DFT results

Calculations on iseite (Mn2Mo3O8) with HSE06+D3 (remark: D3 may have made this false) yield a computed lowest direct bandgap of 2.60 eV.
Calculations on MnAl2O4 spinel with HSE06+D3 (remark: D3 may have made this false) yield a computed bandgap energy of 4.7 eV.
With PBE, we obtain for c-Zr3N4 an average volume per atom of 11 Å³/atom. Experiment gives it a volume of 10.94 Å³/atom (diffraction).
Calculations on dhcp La with BEEF-vdW yield a μ_spin(La) of 0.00 μ_B.